Al2SeSi in I-42d (P = 4 GPa) was studied in HSE, where its lattice constant a equals 5.593 Å, its lattice constant c equals 11.32 Å, its density equals 3.022 g/cm³, its mean distance to the nearest neighbour equals 2.403 Å and its mean distance from the Si site to its 4 nearest neighbours equals 2.374 Å.

Within GGA-PBEsol, Ga7P5Sb2 in R3m (-0.75% biaxial strain in the (10-10) plane) is found to have a lattice constant a of 3.991 Å, a lattice constant c of 67.93 Å, a density of 4.746 g/cm³, a mean distance to the nearest neighbour of 2.377 Å, a shortest distance from P to its first shell of neighbours of 2.327 Å and a longest distance from P to its first shell of neighbours of 2.411 Å.

B6ScV2 in P6/mmm (50% unlike-species pairs, P6/mmm ordering) was studied in r²SCAN, where its lattice constant a equals 5.239 Å, its lattice constant c equals 3.182 Å, its density equals 4.649 g/cm³ and its mean distance to the nearest neighbour equals 1.920 Å.

Within GGA-PBEsol, CsTe5TiU in Pmma ((001) biaxial strain, ε = +0.8%) is found to have a lattice constant a of 6.115 Å, a lattice constant b of 8.423 Å, a lattice constant c of 10.04 Å, a density of 6.786 g/cm³, a mean distance to the nearest neighbour of 3.015 Å and a shortest distance from Ti to its first shell of neighbours of 2.774 Å. Experimentally, CsTe5TiU (Pmma) has a = 6.13, b = 8.24, c = 10.363 Å (single crystal, 113 K, single-crystal X-ray diffraction, on the paper's own axes).

Within r²SCAN, Ag4AlAu4 in Cm ((001) biaxial strain, ε = -1%) is found to have a lattice constant a of 12.02 Å, a lattice constant b of 4.104 Å, a lattice constant c of 8.645 Å, a density of 13.50 g/cm³, a mean distance to the nearest neighbour of 2.808 Å and a shortest distance from Ag to its first shell of neighbours of 2.784 Å.

Within GGA-PBEsol, InLa3Mg2 in Cmmm is found to have a lattice constant a of 5.484 Å, a lattice constant b of 16.52 Å, a lattice constant c of 3.932 Å, a density of 5.408 g/cm³ and a mean distance to the nearest neighbour of 3.360 Å.

As2CdSn in Ama2 ((001) biaxial strain, ε = -0.75%) was studied in r²SCAN, where its lattice constant a equals 8.623 Å, its lattice constant b equals 8.602 Å, its lattice constant c equals 12.24 Å, its density equals 5.574 g/cm³, its mean distance to the nearest neighbour equals 2.604 Å and its shortest distance from Sn to its first shell of neighbours equals 2.539 Å. Measurements on unstrained As2CdSn (chalcopyrite, I-42d) find a density of 5.72 g/cm³.

S2Se2V5 in C2/m ((001) biaxial strain, ε = +3.6%) was studied in r²SCAN, where its lattice constant a equals 13.16 Å, its lattice constant b equals 3.362 Å, its lattice constant c equals 8.885 Å, its density equals 5.634 g/cm³, its mean distance to the nearest neighbour equals 2.433 Å and its shortest distance from S to its first shell of neighbours equals 2.376 Å.

Within rVV10, C6H14P4O4Te2 in P-1 ((001) biaxial strain, ε = -1.2%) is found to have a lattice constant a of 5.860 Å, a lattice constant b of 7.513 Å, a lattice constant c of 10.14 Å, a density of 2.175 g/cm³, a mean distance to the nearest neighbour of 1.370 Å and a shortest distance from Te to its first shell of neighbours of 2.050 Å.

BaSrCo4P8 in P4/mmm (at 12 GPa) was studied in r²SCAN, where its lattice constant a equals 6.397 Å, its lattice constant c equals 5.275 Å, its density equals 5.449 g/cm³, its mean distance to the nearest neighbour equals 2.244 Å, its shortest distance from P to its first shell of neighbours equals 2.106 Å and its longest distance from P to its first shell of neighbours equals 2.198 Å.

FeLa2ScSe6 in Fm-3m was studied in GGA-PBEsol, where its lattice constant a equals 9.697 Å, its density equals 6.210 g/cm³, its mean distance to the nearest neighbour equals 2.560 Å, its shortest distance from Fe to its first shell of neighbours equals 2.315 Å and its longest distance from Fe to its first shell of neighbours equals 2.315 Å.

Ba4O12Ru2TaZr in R-3m ((0001) biaxial strain, ε = +1%) was studied in r²SCAN, where its lattice constant a equals 5.939 Å, its lattice constant c equals 28.48 Å, its density equals 6.960 g/cm³, its mean distance to the nearest neighbour equals 2.180 Å, its shortest distance from Ta to its first shell of neighbours equals 2.013 Å and its longest distance from Ta to its first shell of neighbours equals 2.013 Å.

IrPtNi3Al5 in P4mm (+1.2% biaxial strain in the (001) plane) was studied in r²SCAN, where its lattice constant a equals 2.946 Å, its lattice constant c equals 14.67 Å, its density equals 9.107 g/cm³, its mean distance to the nearest neighbour equals 2.532 Å, its shortest distance from Al to its first shell of neighbours equals 2.496 Å and its longest distance from Al to its first shell of neighbours equals 3.274 Å.

Sc8AsP3Se4 in R-3m was studied in r²SCAN, where its lattice constant a equals 7.616 Å, its lattice constant c equals 18.95 Å, its density equals 4.413 g/cm³ and its mean distance to the nearest neighbour equals 2.662 Å.

Within r2SCAN+D3(BJ), C18H10Cl2N2O4 in P21/c (at 3 GPa) is found to have a lattice constant a of 12.01 Å, a lattice constant b of 3.391 Å, a lattice constant c of 17.30 Å, a density of 2.029 g/cm³, a mean distance to the nearest neighbour of 1.198 Å and a shortest distance from N to its first shell of neighbours of 1.084 Å.

Within r²SCAN, orthorhombic-I O2Zr in Pbca ((001) biaxial strain, ε = +1.6%) is found to have a lattice constant a of 5.183 Å, a lattice constant b of 10.26 Å, a lattice constant c of 5.215 Å, a density of 5.902 g/cm³, a mean distance to the nearest neighbour of 2.105 Å and a shortest distance from O to its first shell of neighbours of 2.072 Å. Measurements on O2Zr (Pbca) find a = 10.086, b = 5.261, c = 5.091 Å (powder, time-of-flight neutron diffraction, on the paper's own axes). Measurements on unstrained O2Zr (phase not stated) find a density of 5.68 g/cm³ (powder, 298 K).